Calculated properties

| formula | space group | case | theory | result | measured |
|---|---|---|---|---|---|
| BaCaI₄ | C2/m, #12 | - | HSE06 hybrid DFT | calculated band gap Eg 4.31 eV | - |
| SrSbSe₂F | P4/nmm, #129 | - | rev-vdW-DF2 | ΔE_vac across an isolated layer 0.00 eV | - |
| CaPbF6 | R-3 | - | r²SCAN+rVV10 | formation energy per atom -2.87 eV/atom | - |
| Cs₃PdPb₅Te | P2₁/m, #11 | - | r²SCAN+rVV10, from the Fermi surface | mean intraband plasma frequency 1.80 eV | - |
| KUN₂ | R3̄m, #166 | - | r2SCAN meta-GGA | largest site-resolved magnetic moment 0.94 μ_B; spontaneous magnetization 0.00 T; energy change from FM to the most stable non-FM ordering -10 meV per magnetic atom | - |
| sodium orthotitanate | P1̄, #2 | - | r2SCAN meta-GGA | total magnetic moment per atom 0.00 μB/atom | - |
| CoBO₃ | P6₃/m, #176 | - | r²SCAN+U | bulk elastic modulus 100 GPa | - |
| La₂CrO₂I₄ | P2₁/m, #11 | element: Cr | PBEsol+U+V (U and V by linear response) | PBEsol+U+V max. site moment 3.83 μ_B | - |
| Li4Fe3CrO8 | R-3m | - | r²SCAN+U | mass density 4.32 g/cm3; signed distance to the hull of all other phases (positive above) 19 meV per atom | - |
| ThMnC₂ | Amm2, #38 | - | r2SCAN meta-GGA | largest site-resolved magnetic moment 2.39 μ_B; spontaneous magnetization 0.00 T; magnitude of the spin polarization at the Fermi level 0.0 %; energy change from FM to the most stable non-FM ordering -35 meV per magnetic atom | - |
| K₂SrHfO₄ | P2/c, #13 | - | r2SCAN meta-GGA | mass density 5.28 g/cm3; signed distance to the hull of all other phases (positive above) -16 meV per atom; atomisation energy per atom 5.46 eV/atom | - |
| Ba2TiO4 | I4/mmm | - | r²SCAN+rVV10 | mass density 6.06 g/cm3; signed distance to the hull of all other phases (positive above) -10 meV per atom; atomisation energy per atom 6.31 eV/atom | Ba2TiO4 (P21/c): density 5.3 g/cm³ (pycnometric) |
| NaPbNbTcO₆ | Cm, #8 | - | HSE06 hybrid DFT | formation energy per atom -1.96 eV/atom | - |
| YPaPt₂ | Amm2, #38 | - | r2SCAN meta-GGA | mass density 13.36 g/cm3; signed distance to the hull of all other phases (positive above) -30 meV per atom; atomisation energy per atom 6.67 eV/atom; N(EF) 0.72 per eV per atom | - |
| Ca₂Ge₂ICl₅ | P3m1, #156 | - | r2SCAN meta-GGA | calculated band gap Eg 0.00 eV | - |
| Mn₃Al₂Si₃O₁₂ | Ia3̄d, #230 | - | r²SCAN+U+rVV10 | average volume per atom 9.7 Å³ per atom | volume 9.83 Å³/atom (293 K, diffraction) |